Simulation summary

Compound; Space group; Theory; Remark; Result; experiment
orthorhombic NiPd5GeSi2; No. 38; PBEsol; -; bulk modulus K 191 GPa; -
tetragonal ordered Rb0.5Li0.5GaS2; No. 82; PBEsol; -; "Hill-averaged shear modulus G_H 13.39 GPa; E_VRH 35.31 GPa; elastic stiffness coefficient c11 66.34 GPa; elastic stiffness coefficient c12 26.80 GPa; elastic stiffness coefficient c13 25.05 GPa"; -
monoclinic Ta2Nb4Mo3W3; No. 8; SevenNet-l3i5 (machine-learned potential); -; "Hill-averaged shear modulus G_H 48.87 GPa; E_VRH 137.0 GPa; frequency of the highest optical mode at Γ in the computed cell 227.8 cm-1; formation energy referenced to the P2/m phases of TaNb2Mo3 and TaNb2W3 0.394 meV/atom; isotropic Poisson ratio (VRH) 0.401; longitudinal sound velocity v_l (polycrystalline) 4.823 km s⁻¹"; -
VMoN2; P-3m1; PBEsol+DMFT; -; "max. long-lived d moment (PM state) 0.280 μB; largest equal-time local magnetic moment of any d shell 1.729 μB; quasiparticle mass renormalisation 1.319"; -
monoclinic ordered In0.25Ga0.75Sb0.5As0.5; No. 6; LDA; doubtful: it includes the strain energy of another functional's geometry; enthalpy of formation -0.16 eV per atom; -
orthorhombic HgF2 (mercury difluoride); No. 62; PET-MAD-S 1.6 (machine-learned potential); -; atomic volume 13.0 Å³ per atom; HgF2 (Fm-3m): volume = 14.17 Å³/atom (diffraction)
tetragonal ZrTiAs; No. 139; PET-MAD-S 1.6 (machine-learned potential); -; atomic volume 17.8 Å³ per atom; -
monoclinic ordered BeSn0.5Ge0.5PAs; No. 5; optPBE-vdW; -; "harmonic mean of the directional hole effective masses 0.189 m_e; frequency of the highest optical mode at Γ in the computed cell 547.8 cm-1; formation energy referenced to the I212121 phases of BeSnPAs and BeGePAs 10.56 meV/atom"; -